DFT results

Formula & Space group & System & Functional & Remark & Net moment [μB per atom] & observed \\
\hline
UAsSe & P4/nmm & - & WC & - & 0.75 & saturation moment per atom 0.43 μB (4.2 K, spontaneous moment from easy-axis magnetisation) \\
YMnFeSi$_{2}$ & F222 & F222 ordering & optPBE-vdW & - & 0.50 & - \\
Sc$_{3}$CoPt$_{2}$ & P4/mmm & - & DFT-PBEsol & - & 0.07 & - \\
ZrMnIr & Imma & (001) plane strained biaxially by +1.5% & MS-PBEl & - & 0.00 & - \\
CsMnCl3 & Pm-3m & - & DFT-PBEsol & - & 0.00 & - \\
Ti$_{2}$CoAl$_{3}$ & P6$_{3}$/mmc & - & GAM & - & 0.29 & - \\
NiGaSi$_{2}$O$_{6}$ & R3 & R3 configuration, 100% heteroatomic pairs & vdW-DF2 & - & 0.11 & - \\
VS2 & Pa-3 & spins up-up-down-down & LDA+U & - & 0.00 & - \\
UNiP$_{2}$ & P4/nmm & (001) plane strained biaxially by +1.5% & DFT-r2SCAN & - & 0.35 & - \\
CaV$_{2}$O$_{5}$ & Pmmn & - & DFT-HSE06 & not the ground state & 0.25 & - \\
ScBi$_{3}$Ru$_{2}$O$_{9}$ & C2/m & - & HISS & - & 0.13 & - \\
LaFe3O4 & Pm-3n & on the lattice of LaAg3O4 & DFT-HSE06 & - & 1.42 & - \\
Rb$_{2}$NiCl$_{5}$ & I4mm & - & DFT-PBEsol & - & 0.12 & - \\
LaNdBiO$_{2}$ & P4/mmm & - & DFT-HSE06 & - & 0.56 & - \\
UNCl (uranium nitride chloride) & P4/nmm & ε_[001] = +2%, uniaxial & HISS & - & 0.67 & - \\
FeCo$_{6}$Ga$_{3}$ & P2$_{1}$/m & ε_[100] = +3%, uniaxial & DFT-HSE06 & - & 1.22 & - \\
GdCu2 & Imma & - & vdW-DF2 & - & 2.38 & - \\
ZrCo$_{4}$Cu & F$\bar{4}$3m & parallel spin alignment & DFT-r2SCAN & - & 0.94 & - \\
CoNi$_{3}$Se$_{4}$ & P$\bar{4}$3m & - & BLYP & - & 0.17 & - \\
CuAu-I-type PtMn & - & - & HISS & - & 0.00 & - \\
Mn$_{2}$Zr$_{2}$CSn$_{2}$ & I4/mmm & - & MS0 & - & 0.93 & - \\
Eu2Y4FeCu & Pmc21 & - & PBE+U & - & 1.84 & - \\
Sr$_{2}$CoB$_{2}$O$_{6}$ & C2/m & - & vdW-DF & - & 0.27 & - \\
BaRhTeO$_{6}$ & P312 & - & TPSS & - & 0.11 & - \\